compound  symmetry  system  functional  ionization energy [eV]  measured
paraelectric SrBi$_2$Ta$_2$O$_9$ (101) surface  I4/mmm, No. 139  terminated by half a layer of O over Bi, from the bulk band edges  r2SCAN  6.25  -
cubic PbTe$_2$ (110) surface  Pa$\bar{3}$, No. 205  terminated by PbTe$_2$ (out of Pb$_2$Te$_2$) over Te, from the bulk band edges  HSE06  4.36  -
monoclinic InGa$_3$N$_4$ (11$\bar{1}$) surface  Cm, No. 8  terminated by Ga$_2$N$_2$ over InGaN$_2$, from the bulk band edges  HSE06  6.39  -
rhombohedral Bi$_6$SeO$_{12}$ (21$\bar{3}$4) surface  R$\bar{3}$, No. 148  terminated by 2 O over 3 O, from the bulk band edges  r2SCAN  5.68  -
Mg2NiO3  Immm  (103) surface, ending in Mg2NiO3 over Mg2NiO3, from the bulk band edges  r2SCAN+U  5.01  -
trigonal Sr$_{10}$(PO$_4$)$_6$S (01$\bar{1}$1) surface  P$\bar{3}$, No. 147  terminated by O over Sr and O, from the bulk band edges  HSE06  5.13  -
Cu2ZnSiSe2S2  C2  (110) surface, ending in half a plane of Se over Zn, from the bulk band edges  HSE06  5.80  -
trigonal NiMnSe$_2$ (10$\bar{1}$1) surface  P$\bar{3}$m1, No. 164  terminated by half a layer of Ni over Se, from the bulk band edges  HSE06  5.64  -
spinel Sn$_3$N$_4$ (111) surface  -  terminated by half a layer of Sn over Sn and 3 N, from the bulk band edges  HSE06  6.04  Sn3N4 (Fd-3m): ionisation energy = 5.9 eV (film)
scheelite LuNbO$_4$ (101) surface  -  terminated by O over Lu, from the bulk band edges  HSE06  6.70  -
cubic In$_7$AlAs$_8$ (110) surface  F$\bar{4}$3m, No. 216  terminated by As over In$_4$As$_2$, from the bulk band edges  HSE06  5.26  -
MgHgSe2  P3m1  (11-20) surface, ending in MgHgSe2 over MgHgSe2, from the bulk band edges  HSE06  5.96  -